Relaxed structures from a DFT study of Pd on B's site in BP (F-43m)

They can include metastable forms and reference structures, such as a clean host or a free molecule. Learned potentials proposed many of the starting structures, and made any amorphous part.

A periodic cell (B26P27Pd, charge -1), relaxed in r2SCAN with forces of up to 0.22 eV/Å left:
54
Lattice="-6.8043 0 6.8043 0 6.8043 6.8043 -6.8043 6.8043 0" pbc="T T T"
B -4.537 2.264 2.273
B -6.796 4.535 2.302
B -9.064 6.808 2.297
B -4.544 6.803 2.295
B -6.811 9.075 2.3
P -3.401 3.403 3.407
P -5.669 5.671 3.424
P -7.939 7.94 3.424
B -9.074 4.535 4.549
B -4.533 9.076 4.548
B -4.53 4.534 4.565
B -6.803 6.806 4.563
B -9.077 9.077 4.565
P -5.682 3.394 5.671
P -7.943 5.668 5.678
P -3.387 5.684 5.674
P -10.219 7.927 5.674
P -5.664 7.943 5.679
P -7.925 10.218 5.671
B -9.097 2.301 6.8
B -6.807 4.534 6.82
B -9.08 6.801 6.821
B -4.527 6.809 6.821
B -11.37 9.049 6.812
B -6.8 9.078 6.82
B -4.509 11.31 6.8
B -9.041 11.367 6.813
P -7.943 3.391 7.938
P -10.226 5.667 7.936
P -5.67 5.674 7.942
P -7.937 7.938 7.942
P -3.381 7.944 7.937
P -10.206 10.208 7.946
P -5.664 10.22 7.938
P -12.458 7.974 8.07
P -7.955 12.439 8.075
B -9.07 4.544 9.076
B -6.804 6.806 9.087
B -9.069 9.072 9.083
B -11.342 11.343 9.083
P -7.941 5.669 10.212
P -10.216 7.933 10.199
P -5.666 7.942 10.212
P -12.483 10.197 10.2
P -7.929 10.217 10.201
P -10.196 12.483 10.2
B -9.106 6.821 11.305
B -6.818 9.112 11.304
B -13.593 11.303 11.304
B -11.305 13.594 11.305
P -8.13 8.149 12.303
P -12.281 12.268 12.303
P -10.205 10.207 12.493
Pd -6.807 6.802 13.423

A periodic cell (B26P27Pd, charge -1, atomic moments summing to 1.3 μB), relaxed in r2SCAN with forces of up to 0.14 eV/Å left:
54
Lattice="-6.8043 0 6.8043 0 6.8043 6.8043 -6.8043 6.8043 0" pbc="T T T"
B -2.317 2.322 0.023
B -4.486 4.485 0.023
B -4.546 2.258 2.292
B -6.809 4.535 2.275
B -2.257 4.549 2.292
B -9.069 6.8 2.275
B -4.538 6.811 2.275
P -3.401 3.403 3.409
P -5.676 5.676 3.392
P -7.932 7.935 3.392
B -6.829 2.311 4.533
B -9.069 4.539 4.548
B -4.541 4.544 4.545
B -11.305 6.78 4.532
B -6.804 6.806 4.545
B -2.302 6.83 4.532
B -9.066 9.066 4.545
B -4.538 9.071 4.548
B -6.779 11.3 4.532
P -5.675 3.409 5.67
P -7.937 5.673 5.674
P -3.402 5.676 5.671
P -10.205 7.934 5.671
P -5.67 7.938 5.674
P -7.932 10.202 5.67
B -4.523 2.287 6.808
B -6.804 4.542 6.821
B -9.07 6.804 6.82
B -4.537 6.806 6.82
B -6.803 9.069 6.821
B -9.084 11.324 6.808
P -7.94 3.405 7.944
P -10.207 5.668 7.944
P -3.4 7.942 7.944
P -10.206 10.208 7.929
P -5.667 10.205 7.944
P -5.671 5.674 7.952
P -7.937 7.937 7.952
P -12.407 8.015 8.01
P -8.004 12.4 8.011
B -6.804 6.805 9.101
B -13.603 9.076 9.08
B -9.074 9.076 9.085
B -11.337 11.339 9.085
P -7.931 5.676 10.24
P -10.22 7.93 10.198
P -5.676 7.934 10.24
P -12.483 10.193 10.197
P -7.929 10.222 10.197
P -10.192 12.485 10.198
P -8.154 8.167 12.355
P -12.258 12.248 12.355
P -10.206 10.207 12.484
Pd -6.804 6.805 13.376

A periodic cell (B26P27Pd, charge +1), relaxed in r2SCAN with forces of up to 0.19 eV/Å left:
54
Lattice="-6.8043 0 6.8043 0 6.8043 6.8043 -6.8043 6.8043 0" pbc="T T T"
B -2.343 2.346 0.053
B -4.458 4.46 0.054
B -2.265 0.015 2.258
B -4.548 2.257 2.316
B -0.009 2.267 2.258
B -6.793 4.539 2.259
B -2.255 4.55 2.316
B -4.538 6.792 2.259
P -3.401 3.403 3.419
P -5.676 5.678 3.396
P -7.931 7.934 3.396
B -6.829 2.313 4.54
B -9.066 4.544 4.544
B -4.544 4.546 4.541
B -11.308 6.788 4.545
B -6.803 6.806 4.539
B -2.299 6.821 4.545
B -9.063 9.065 4.542
B -4.541 9.067 4.543
B -6.778 11.298 4.54
P -5.684 3.424 5.67
P -7.934 5.677 5.671
P -3.421 5.684 5.671
P -10.187 7.927 5.671
P -5.674 7.934 5.671
P -7.923 10.187 5.669
B -4.531 2.277 6.766
B -6.81 4.548 6.822
B -2.272 4.53 6.766
B -9.063 6.799 6.822
B -4.544 6.811 6.822
B -6.798 9.062 6.822
P -5.676 5.678 7.949
P -7.932 7.932 7.949
P -10.206 10.208 7.943
P -5.66 10.184 7.949
P -7.947 3.427 7.95
P -10.183 5.661 7.95
P -12.401 8.014 8.001
P -3.424 7.95 7.95
P -8.009 12.401 8
B -4.537 4.536 9.074
B -6.804 6.805 9.103
B -9.071 9.075 9.073
P -7.918 5.684 10.247
P -10.218 7.948 10.195
P -5.689 7.926 10.248
P -12.469 10.186 10.189
P -7.944 10.229 10.189
P -10.193 12.468 10.195
P -8.191 8.207 12.397
P -12.222 12.21 12.401
P -10.205 10.207 12.467
Pd -6.806 6.805 13.324

A periodic cell (B26P27Pd, charge +3), relaxed in r2SCAN:
54
Lattice="-6.8043 0 6.8043 0 6.8043 6.8043 -6.8043 6.8043 0" pbc="T T T"
Pd -6.808 6.807 0.076
B -2.29 0.034 2.282
B -4.529 2.27 2.259
B -0.026 2.301 2.288
B -6.776 4.501 2.288
B -2.273 4.533 2.26
B -4.511 6.767 2.284
P -3.401 3.401 3.39
P -5.68 5.674 3.407
P -7.926 7.932 3.407
B -4.539 0.036 4.524
B -6.763 2.268 4.523
B -2.27 2.264 4.523
B -9.071 4.532 4.548
B -4.533 4.537 4.523
B -0.039 4.535 4.524
B -6.803 6.803 4.536
B -2.263 6.767 4.524
B -4.537 9.076 4.548
P -5.675 3.425 5.66
P -7.933 5.674 5.664
P -3.425 5.678 5.659
P -10.183 7.929 5.659
P -5.674 7.933 5.664
P -7.931 10.18 5.658
B -2.294 4.508 6.747
B -9.084 2.286 6.804
B -4.509 2.292 6.75
B -6.802 4.544 6.799
B -9.069 6.799 6.799
B -4.538 6.808 6.798
B -6.804 9.063 6.799
B -4.525 11.324 6.806
P -7.936 3.42 7.918
P -10.194 5.667 7.917
P -5.673 5.679 7.921
P -7.933 7.929 7.922
P -3.413 7.94 7.916
P -5.67 10.187 7.919
P -10.206 10.205 7.968
P -12.292 8.127 8.1
P -8.115 12.283 8.101
B -4.548 4.548 9.069
B -6.803 6.803 9.059
B -9.059 9.059 9.069
P -7.935 5.673 10.173
P -5.671 7.934 10.173
P -10.202 7.964 10.21
P -12.453 10.219 10.215
P -7.959 10.193 10.214
P -10.209 12.448 10.21
P -8.076 8.085 12.323
P -12.339 12.333 12.329
P -10.207 10.208 12.472

A periodic cell (B26P27Pd, charge -3), relaxed in r2SCAN with forces of up to 0.20 eV/Å left:
54
Lattice="-6.8043 0 6.8043 0 6.8043 6.8043 -6.8043 6.8043 0" pbc="T T T"
B -6.805 4.51 2.311
B -9.092 6.801 2.316
P -3.406 3.399 3.393
P -5.671 5.671 3.384
P -7.936 7.941 3.384
B -6.824 2.311 4.513
B -9.071 4.536 4.547
B -4.544 4.539 4.544
B -6.803 6.805 4.537
B -9.075 9.063 4.545
P -5.68 3.396 5.654
P -7.942 5.667 5.669
P -3.38 5.661 5.652
P -10.222 7.926 5.657
P -5.666 7.938 5.66
P -7.946 10.215 5.653
Pd -0.205 6.652 6.672
B -6.8 4.54 6.808
B -9.075 6.806 6.807
B -4.519 6.802 6.803
B -11.376 9.045 6.816
B -6.805 9.082 6.804
B -9.106 11.298 6.809
P -7.937 3.391 7.927
P -10.223 5.671 7.924
P -5.662 5.67 7.933
P -7.942 7.941 7.934
P -3.368 7.937 7.928
P -10.24 10.171 7.906
P -5.671 10.23 7.928
P -12.5 7.931 7.957
P -8.114 12.285 8.154
B -9.067 4.545 9.068
B -11.361 6.821 9.063
B -6.806 6.802 9.079
B -13.591 9.066 9.068
B -9.075 9.074 9.081
B -4.548 9.057 9.06
B -11.336 11.338 9.079
P -7.946 5.661 10.21
P -10.211 7.92 10.182
P -5.67 7.938 10.211
P -12.487 10.207 10.186
P -7.916 10.209 10.204
P -10.203 12.499 10.21
B -9.086 6.831 11.316
B -11.338 9.072 11.336
B -13.579 11.318 11.319
B -11.315 13.574 11.323
P -8.085 8.125 12.315
P -12.331 12.33 12.342
P -10.207 10.207 12.483
B -9.084 9.101 13.588
B -11.324 11.324 13.584

A periodic cell (B26P27Pd, charge -2, atomic moments summing to 0.7 μB), relaxed in r2SCAN with forces of up to 0.14 eV/Å left:
54
Lattice="-6.8043 0 6.8043 0 6.8043 6.8043 -6.8043 6.8043 0" pbc="T T T"
B -4.552 6.807 2.281
B -6.806 9.067 2.282
P -3.411 3.394 3.393
P -5.683 5.665 3.395
P -7.943 7.929 3.394
B -4.543 4.532 4.545
B -6.812 6.797 4.547
B -9.082 9.063 4.545
B -4.544 9.066 4.541
B -6.792 11.295 4.508
P -5.682 3.39 5.661
P -7.95 5.662 5.668
P -3.396 5.667 5.663
P -10.229 7.927 5.662
P -5.675 7.933 5.668
P -7.944 10.205 5.662
B -6.812 4.528 6.811
B -9.088 6.796 6.811
B -4.538 6.797 6.811
B -11.355 9.068 6.821
B -6.813 9.067 6.812
B -2.301 9.097 6.797
B -9.08 11.326 6.82
B -4.519 11.303 6.797
P -7.946 3.381 7.932
P -10.236 5.663 7.931
P -5.678 5.664 7.94
P -7.949 7.93 7.94
P -3.389 7.931 7.93
P -10.218 10.197 7.922
P -5.679 10.214 7.931
P -12.445 7.983 8.027
P -7.997 12.402 8.04
B -9.074 4.539 9.069
B -6.812 6.798 9.087
B -9.084 9.065 9.081
B -4.552 9.054 9.067
B -11.347 11.333 9.081
B -6.821 11.328 9.091
B -9.077 13.591 9.089
P -7.95 5.66 10.215
P -10.226 7.914 10.193
P -5.675 7.935 10.216
P -12.499 10.191 10.194
P -7.933 10.207 10.195
P -10.204 12.484 10.195
B -9.11 6.823 11.311
B -6.833 9.107 11.311
B -9.082 11.332 11.347
B -11.317 13.576 11.31
P -8.136 8.14 12.302
P -12.292 12.262 12.302
P -10.216 10.199 12.485
Pd -6.823 6.787 13.402

A periodic cell (B26P27Pd, atomic moments summing to 0.6 μB), relaxed in r2SCAN with forces of up to 0.13 eV/Å left:
54
Lattice="-6.8043 0 6.8043 0 6.8043 6.8043 -6.8043 6.8043 0" pbc="T T T"
B -2.315 2.329 0.031
B -4.479 4.486 0.03
B -4.538 2.265 2.298
B -6.791 4.543 2.282
B -2.256 4.551 2.298
B -9.061 6.818 2.28
B -4.537 6.803 2.281
B -6.808 9.078 2.283
P -3.397 3.408 3.418
P -5.669 5.679 3.415
P -7.93 7.941 3.415
B -6.818 2.315 4.524
B -11.301 6.796 4.527
B -2.298 6.824 4.527
B -6.781 11.305 4.525
B -9.066 4.543 4.552
B -4.533 4.545 4.558
B -6.799 6.81 4.557
B -9.065 9.076 4.558
B -4.533 9.077 4.552
P -5.679 3.415 5.676
P -7.935 5.676 5.679
P -3.401 5.689 5.677
P -10.197 7.932 5.678
P -5.665 7.944 5.68
P -7.919 10.206 5.676
B -4.543 2.266 6.793
B -6.803 4.547 6.826
B -2.251 4.551 6.792
B -9.066 6.806 6.826
B -4.533 6.815 6.826
B -6.796 9.073 6.826
P -7.94 3.414 7.948
P -10.2 5.67 7.948
P -3.4 7.951 7.948
P -10.201 10.213 7.95
P -5.659 10.206 7.948
P -5.668 5.681 7.951
P -7.93 7.94 7.952
P -12.426 7.998 8.037
P -7.978 12.427 8.036
B -6.8 6.81 9.1
B -9.066 9.078 9.083
B -11.338 11.346 9.084
P -7.926 5.681 10.235
P -10.213 7.944 10.202
P -5.673 7.939 10.234
P -12.472 10.196 10.2
P -7.931 10.228 10.2
P -10.189 12.48 10.202
P -8.16 8.184 12.353
P -12.243 12.24 12.353
P -10.201 10.211 12.489
Pd -6.8 6.811 13.374

A periodic cell (B26P27Pd, charge +2, atomic moments summing to 0.7 μB), relaxed in r2SCAN:
54
Lattice="-6.8043 0 6.8043 0 6.8043 6.8043 -6.8043 6.8043 0" pbc="T T T"
B -2.307 2.31 0.023
B -4.496 4.496 0.023
B -2.282 0.026 2.277
B -4.538 2.267 2.286
B -0.019 2.287 2.278
B -6.784 4.52 2.278
B -2.265 4.54 2.286
B -4.521 6.78 2.276
P -3.401 3.403 3.405
P -5.678 5.677 3.405
P -7.93 7.934 3.405
B -4.521 0.018 4.534
B -6.794 2.289 4.531
B -9.069 4.538 4.548
B -4.539 4.541 4.535
B -6.804 6.805 4.541
B -2.282 6.789 4.534
B -9.068 9.07 4.535
B -4.538 9.073 4.547
B -6.814 11.322 4.531
P -5.679 3.424 5.667
P -7.935 5.675 5.669
P -3.422 5.68 5.668
P -10.185 7.931 5.668
P -5.673 7.936 5.669
P -7.928 10.187 5.667
B -4.519 2.287 6.763
B -6.806 4.547 6.811
B -2.284 4.52 6.763
B -9.065 6.802 6.812
B -4.542 6.809 6.812
B -6.801 9.064 6.811
P -7.94 3.422 7.933
P -10.189 5.666 7.933
P -5.675 5.678 7.937
P -7.933 7.932 7.937
P -3.418 7.945 7.933
P -5.667 10.189 7.933
P -10.206 10.208 7.96
P -12.34 8.078 8.068
P -8.072 12.337 8.068
B -4.543 4.544 9.074
B -6.804 6.805 9.081
B -9.064 9.067 9.074
P -7.928 5.677 10.208
P -5.679 7.933 10.208
P -10.206 7.956 10.207
P -12.462 10.205 10.205
P -7.95 10.21 10.205
P -10.205 12.459 10.207
P -8.128 8.137 12.354
P -12.283 12.278 12.354
P -10.206 10.207 12.474
Pd -6.804 6.805 13.542

A periodic cell (B63P64Pd, charge -1), relaxed in r2SCAN with forces of up to 0.15 eV/Å left:
128
Lattice="-9.0723 0 9.0723 0 9.0723 9.0723 -9.0723 9.0723 0" pbc="T T T"
B -2.235 0.007 2.241
B -4.543 6.806 2.265
B -6.764 9.087 2.324
P -3.401 3.4 3.399
P -5.673 5.669 3.401
P -7.93 7.942 3.404
P -10.194 10.217 3.4
B -4.533 0.001 4.533
B -4.54 4.528 4.537
B -11.334 6.804 4.53
B -6.805 6.803 4.54
B -2.271 6.805 4.535
B -9.071 9.07 4.538
B -11.342 11.331 4.537
B -6.803 11.34 4.538
B -9.072 13.61 4.544
P -5.679 3.397 5.674
P -7.939 5.672 5.669
P -3.404 5.668 5.669
P -10.206 7.939 5.669
P -5.667 7.944 5.668
P -12.478 10.206 5.675
P -7.936 10.206 5.669
P -10.206 12.469 5.668
B -9.071 15.803 6.749
B -6.812 4.533 6.811
B -9.073 6.803 6.806
B -4.534 6.804 6.806
B -11.344 9.067 6.807
B -6.804 9.07 6.805
B -13.625 11.326 6.812
B -9.073 11.332 6.805
B -11.349 13.591 6.802
B -6.802 13.599 6.8
P -7.948 3.399 7.94
P -10.21 5.671 7.936
P -5.668 5.671 7.936
P -12.481 7.936 7.939
P -7.937 7.939 7.937
P -3.393 7.947 7.928
P -10.208 10.204 7.938
P -5.668 10.207 7.934
P -12.484 12.468 7.939
P -7.935 12.467 7.933
P -10.206 14.719 7.926
P -14.766 10.197 7.956
Pd -8.984 0.127 8.999
B -9.077 4.536 9.075
B -11.343 6.803 9.072
B -6.803 6.802 9.072
B -13.618 9.064 9.077
B -9.073 9.068 9.073
B -4.532 9.071 9.069
B -11.346 11.332 9.072
B -6.803 11.332 9.072
B -15.855 11.376 9.092
B -13.596 13.618 9.073
B -9.072 13.59 9.07
B -4.543 13.609 9.07
B -6.775 15.812 9.064
B -11.33 15.864 9.06
P -10.209 3.402 10.206
P -12.479 5.673 10.205
P -7.938 5.671 10.206
P -14.762 7.939 10.205
P -10.209 7.938 10.206
P -5.666 7.939 10.202
P -12.481 10.204 10.207
P -7.939 10.204 10.205
P -3.391 10.214 10.189
P -14.725 12.498 10.204
P -10.21 12.467 10.206
P -5.667 12.468 10.203
P -12.469 14.743 10.196
P -7.93 14.718 10.205
P -10.214 16.916 10.24
P -16.862 10.372 10.431
B -11.341 4.537 11.337
B -6.801 4.543 11.346
B -9.075 6.802 11.34
B -4.526 6.805 11.333
B -11.344 9.068 11.34
B -6.804 9.068 11.34
B -13.61 11.34 11.343
B -9.073 11.333 11.341
B -4.531 11.33 11.338
B -11.338 13.61 11.337
B -6.802 13.59 11.345
B -9.061 15.853 11.348
B -18.128 11.409 11.406
P -10.209 5.672 12.475
P -12.482 7.943 12.475
P -7.94 7.937 12.474
P -14.721 10.2 12.498
P -10.211 10.206 12.473
P -5.673 10.206 12.473
P -17.017 12.509 12.505
P -12.473 12.475 12.469
P -7.942 12.469 12.477
P -14.736 14.749 12.47
P -10.198 14.739 12.473
P -12.464 17.013 12.465
B -6.807 6.797 13.605
B -13.609 9.085 13.609
B -9.079 9.065 13.61
B -11.344 11.342 13.605
B -6.813 11.327 13.616
B -13.607 13.607 13.606
B -9.075 13.62 13.594
P -10.212 7.937 14.746
P -12.497 10.201 14.717
P -14.743 12.47 14.741
P -10.206 12.504 14.715
P -17.016 14.713 14.715
P -12.473 14.747 14.736
P -14.746 17.004 14.741
P -7.959 10.204 14.753
B -11.389 9.089 15.826
B -9.097 11.386 15.835
B -13.608 11.341 15.873
B -11.345 13.614 15.871
B -13.61 15.87 15.877
B -15.902 18.128 15.889
P -10.404 10.37 16.838
P -16.948 16.787 16.915
P -12.498 12.503 17.013
P -14.724 14.716 17.013
B -11.39 11.395 18.121

A periodic cell (B63P64Pd, charge +1), relaxed in r2SCAN with forces of up to 0.14 eV/Å left:
128
Lattice="-9.0723 0 9.0723 0 9.0723 9.0723 -9.0723 9.0723 0" pbc="T T T"
B -4.546 4.542 0.002
B -6.793 6.808 0.013
B -2.278 0.025 2.276
B -6.804 4.536 2.268
B -2.259 4.509 2.259
B -9.06 6.808 2.279
B -4.522 6.786 2.271
B -9.054 11.345 2.309
B -6.697 9.048 2.376
P -3.401 3.392 3.398
P -5.667 5.665 3.404
P -7.922 7.935 3.429
P -10.196 10.205 3.419
B -4.537 0.018 4.535
B -4.536 4.523 4.535
B -0.004 4.543 4.546
B -11.337 6.808 4.538
B -2.27 6.787 4.522
B -9.066 9.066 4.548
B -4.536 9.063 4.535
B -11.337 11.338 4.54
B -6.798 11.338 4.55
B -6.801 6.786 4.55
P -5.673 3.392 5.67
P -7.94 5.658 5.678
P -3.405 5.665 5.666
P -10.203 7.936 5.678
P -5.672 7.936 5.671
P -12.469 10.208 5.675
P -7.937 10.207 5.678
P -10.205 12.476 5.674
B -2.375 9.05 6.693
B -6.797 0.025 6.793
B -6.813 4.508 6.812
B -2.268 4.537 6.804
B -13.606 6.809 6.807
B -9.071 6.793 6.808
B -4.548 6.787 6.801
B -11.337 9.069 6.807
B -6.806 9.065 6.806
B -13.605 11.337 6.806
B -9.072 11.34 6.807
B -4.55 11.338 6.795
B -6.81 13.617 6.81
P -7.955 3.371 7.949
P -10.206 5.661 7.938
P -5.68 5.659 7.936
P -12.467 7.936 7.942
P -7.94 7.934 7.939
P -3.426 7.937 7.92
P -14.727 10.204 7.948
P -10.204 10.206 7.94
P -5.679 10.208 7.934
P -12.471 12.475 7.937
P -7.94 12.477 7.939
P -10.204 14.744 7.938
B -2.311 11.348 9.049
Pd -9.071 0.247 9.072
B -9.073 4.518 9.071
B -4.527 4.541 9.066
B -11.336 6.793 9.072
B -6.808 6.794 9.07
B -2.274 6.812 9.057
B -13.597 9.066 9.079
B -9.072 9.067 9.072
B -4.547 9.066 9.064
B -15.84 11.342 9.089
B -11.338 11.34 9.071
B -6.807 11.34 9.071
B -9.072 13.612 9.072
P -10.194 3.371 10.19
P -12.466 5.658 10.204
P -7.94 5.661 10.203
P -14.717 7.936 10.222
P -10.205 7.933 10.203
P -5.678 7.937 10.2
P -12.466 10.207 10.207
P -7.941 10.207 10.202
P -3.418 10.207 10.192
P -14.716 12.492 10.219
P -10.205 12.477 10.203
P -5.674 12.477 10.203
P -12.48 14.744 10.207
P -7.939 14.744 10.206
P -10.282 16.933 10.29
P -16.766 10.277 10.458
B -9.073 6.794 11.335
B -4.538 6.809 11.336
B -11.338 9.065 11.337
B -6.807 9.069 11.335
B -13.595 11.338 11.347
B -9.073 11.34 11.335
B -4.541 11.338 11.335
B -15.873 13.609 11.344
B -11.334 13.618 11.334
P -10.206 5.658 12.463
P -12.473 7.936 12.472
P -7.943 7.937 12.464
P -14.691 10.207 12.526
P -10.209 10.207 12.464
P -5.677 10.209 12.466
P -16.999 12.494 12.503
P -12.47 12.486 12.468
P -7.941 12.477 12.468
P -14.742 14.747 12.473
P -10.206 14.745 12.479
P -12.485 17.005 12.484
B -6.808 6.808 13.604
B -9.079 9.066 13.595
B -11.347 11.339 13.592
B -6.809 11.338 13.601
B -13.609 13.613 13.607
B -9.07 13.616 13.596
P -10.222 7.936 14.716
P -12.526 10.208 14.688
P -7.951 10.207 14.723
P -14.747 12.485 14.746
P -10.218 12.496 14.708
P -17.009 14.744 14.736
P -12.476 14.747 14.741
P -14.733 17.004 14.73
B -9.096 11.351 15.828
B -9.084 6.811 15.867
B -11.345 13.609 15.87
P -10.457 10.29 16.752
P -16.928 16.931 16.931
P -12.504 12.494 16.996
P -14.736 14.744 17.008

A periodic cell (B63P64Pd, atomic moments summing to 0.6 μB), relaxed in r2SCAN with forces of up to 0.10 eV/Å left:
128
Lattice="-9.0723 0 9.0723 0 9.0723 9.0723 -9.0723 9.0723 0" pbc="T T T"
B -2.258 0.013 2.254
B -9.061 6.789 2.275
B -4.529 6.794 2.266
B -6.724 9.064 2.344
P -3.4 3.396 3.395
P -5.669 5.666 3.4
P -7.926 7.938 3.409
P -10.193 10.208 3.402
B -4.535 0.009 4.531
B -4.536 4.525 4.532
B -0.002 4.54 4.541
B -11.335 6.806 4.529
B -6.803 6.794 4.54
B -2.269 6.795 4.527
B -9.067 9.066 4.536
B -11.337 11.333 4.532
B -6.8 11.338 4.538
P -5.674 3.395 5.67
P -7.939 5.665 5.668
P -3.404 5.666 5.665
P -10.203 7.938 5.669
P -5.669 7.94 5.665
P -12.472 10.207 5.669
P -7.936 10.206 5.669
P -10.205 12.472 5.666
B -2.351 9.069 6.717
B -6.811 0.007 6.808
B -6.811 4.522 6.807
B -2.27 4.526 6.798
B -13.608 6.803 6.803
B -9.072 6.797 6.802
B -4.542 6.795 6.799
B -0.006 6.781 6.784
B -11.339 9.068 6.802
B -6.805 9.067 6.801
B -13.61 11.332 6.804
B -9.072 11.336 6.801
B -4.543 11.339 6.795
B -6.806 13.609 6.802
P -7.948 3.386 7.94
P -10.207 5.667 7.934
P -5.674 5.665 7.933
P -12.472 7.937 7.937
P -7.939 7.936 7.934
P -3.411 7.94 7.92
P -14.741 10.204 7.947
P -10.206 10.205 7.936
P -5.673 10.207 7.931
P -12.475 12.472 7.936
P -7.938 12.472 7.934
P -10.207 14.73 7.931
Pd -9.068 0.19 9.041
B -9.073 4.526 9.069
B -4.526 4.542 9.065
B -11.339 6.797 9.07
B -6.806 6.797 9.068
B -2.276 6.792 9.057
B -13.604 9.065 9.074
B -9.072 9.067 9.069
B -4.54 9.067 9.062
B -11.34 11.335 9.07
B -6.804 11.336 9.068
B -15.838 11.363 9.085
B -9.072 13.6 9.068
B -4.548 13.616 9.068
B -6.781 15.849 9.074
P -10.202 3.386 10.194
P -12.473 5.664 10.202
P -7.939 5.666 10.202
P -14.733 7.936 10.213
P -10.207 7.936 10.203
P -5.673 7.938 10.198
P -12.472 10.206 10.205
P -7.939 10.205 10.202
P -3.405 10.209 10.187
P -14.718 12.497 10.208
P -10.206 12.472 10.203
P -5.67 12.473 10.2
P -12.48 14.738 10.2
P -7.935 14.729 10.203
P -10.26 16.907 10.264
P -16.795 10.32 10.429
B -11.334 4.522 11.33
B -6.801 4.54 11.341
B -9.073 6.797 11.335
B -4.535 6.806 11.332
B -11.34 9.066 11.337
B -6.806 9.068 11.335
B -13.601 11.339 11.341
B -9.072 11.336 11.337
B -4.535 11.333 11.333
B -11.336 13.612 11.333
B -6.802 13.598 11.339
B -18.127 11.368 11.38
P -10.207 5.664 12.468
P -12.477 7.939 12.472
P -7.942 7.937 12.468
P -14.705 10.202 12.508
P -10.209 10.206 12.468
P -5.674 10.207 12.467
P -17.007 12.499 12.497
P -12.471 12.479 12.467
P -7.941 12.473 12.472
P -14.74 14.747 12.47
P -10.202 14.739 12.474
P -12.476 17.008 12.471
B -6.808 6.803 13.604
B -13.611 9.074 13.602
B -9.078 9.065 13.601
B -11.345 11.339 13.597
B -6.809 11.332 13.607
B -13.608 13.61 13.604
B -9.073 13.618 13.591
P -10.218 7.939 14.731
P -12.515 10.202 14.697
P -7.954 10.205 14.738
P -14.745 12.477 14.74
P -10.21 12.502 14.708
P -17.013 14.732 14.727
P -12.474 14.748 14.735
P -14.739 17.005 14.734
B -9.093 11.373 15.826
B -11.345 13.612 15.868
P -10.447 10.348 16.778
P -16.936 16.879 16.945
P -12.507 12.504 17.003
P -14.731 14.731 17.009
B -11.393 11.379 18.119

A periodic cell (B63P64Pd, charge +2, atomic moments summing to 0.6 μB), relaxed in r2SCAN with forces of up to 0.12 eV/Å left:
128
Lattice="-9.0723 0 9.0723 0 9.0723 9.0723 -9.0723 9.0723 0" pbc="T T T"
B -4.54 4.538 0.005
B -6.773 6.782 0.01
B -2.288 0.026 2.286
B -0.01 2.281 2.288
B -6.803 4.535 2.266
B -2.267 4.529 2.265
B -9.058 6.783 2.293
B -4.53 6.797 2.269
B -6.754 9.058 2.313
P -3.402 3.401 3.399
P -5.668 5.669 3.4
P -7.934 7.94 3.417
P -10.201 10.206 3.416
B -4.536 0.019 4.533
B -2.268 2.269 4.536
B -9.063 4.537 4.528
B -4.536 4.532 4.535
B -0.012 4.535 4.534
B -11.337 6.806 4.538
B -6.801 6.797 4.538
B -2.268 6.799 4.53
B -9.069 9.069 4.542
B -4.54 9.065 4.528
B -6.803 11.334 4.538
P -5.671 3.398 5.668
P -7.939 5.67 5.67
P -3.401 5.671 5.667
P -10.203 7.94 5.673
P -5.673 7.938 5.668
P -12.469 10.209 5.67
P -7.939 10.206 5.673
P -10.207 12.473 5.67
B -2.324 9.066 6.743
B -6.783 0.024 6.781
B -4.532 2.268 6.8
B -11.341 4.542 6.798
B -6.805 4.529 6.802
B -2.266 4.537 6.801
B -13.601 6.805 6.802
B -9.072 6.801 6.803
B -4.538 6.8 6.799
B -0.012 6.794 6.782
B -11.339 9.07 6.803
B -6.805 9.069 6.803
B -9.072 11.34 6.803
B -4.545 11.336 6.797
B -6.806 13.605 6.801
P -7.947 3.403 7.937
P -10.205 5.671 7.936
P -5.675 5.67 7.932
P -12.467 7.938 7.936
P -7.939 7.938 7.936
P -3.417 7.947 7.929
P -14.723 10.203 7.938
P -10.205 10.206 7.935
P -5.677 10.207 7.935
P -12.469 12.473 7.931
P -7.939 12.472 7.936
P -10.2 14.735 7.937
Pd -9.097 0.058 9.043
B -6.782 2.278 9.055
B -9.073 4.535 9.069
B -4.534 4.534 9.054
B -11.338 6.8 9.07
B -6.805 6.801 9.068
B -2.284 6.795 9.051
B -13.599 9.068 9.071
B -9.072 9.07 9.07
B -4.543 9.072 9.067
B -11.338 11.34 9.068
B -6.805 11.34 9.07
B -2.307 11.372 9.074
B -9.07 13.607 9.069
P -10.204 3.403 10.196
P -12.47 5.669 10.203
P -7.939 5.67 10.2
P -14.722 7.938 10.207
P -10.205 7.936 10.202
P -5.676 7.94 10.199
P -12.467 10.205 10.2
P -7.939 10.207 10.201
P -3.418 10.209 10.197
P -14.725 12.488 10.217
P -10.203 12.473 10.199
P -5.673 12.474 10.204
P -12.491 14.729 10.213
P -7.938 14.733 10.201
P -16.837 10.316 10.378
P -10.335 16.872 10.356
B -6.804 4.539 11.336
B -9.072 6.8 11.336
B -4.542 6.806 11.334
B -11.338 9.069 11.336
B -6.805 9.071 11.335
B -13.602 11.334 11.337
B -9.072 11.34 11.335
B -4.539 11.341 11.339
B -11.336 13.606 11.334
P -10.207 5.67 12.466
P -12.471 7.937 12.468
P -7.94 7.939 12.465
P -14.716 10.208 12.497
P -10.205 10.206 12.463
P -5.675 10.21 12.466
P -16.995 12.49 12.49
P -12.474 12.476 12.469
P -7.937 12.473 12.467
P -14.741 14.742 12.469
P -10.213 14.726 12.49
P -12.492 16.996 12.488
B -6.804 6.804 13.597
B -9.074 9.07 13.597
B -11.342 11.337 13.595
B -6.804 11.34 13.603
B -13.609 13.609 13.604
P -10.21 7.944 14.724
P -12.508 10.209 14.703
P -7.945 10.207 14.724
P -14.743 12.475 14.737
P -10.218 12.496 14.712
P -16.998 14.729 14.72
P -12.474 14.743 14.737
P -14.725 16.995 14.721
B -9.069 11.37 15.835
P -10.412 10.369 16.804
P -16.857 16.87 16.879
P -12.5 12.497 16.991
P -14.722 14.725 16.995
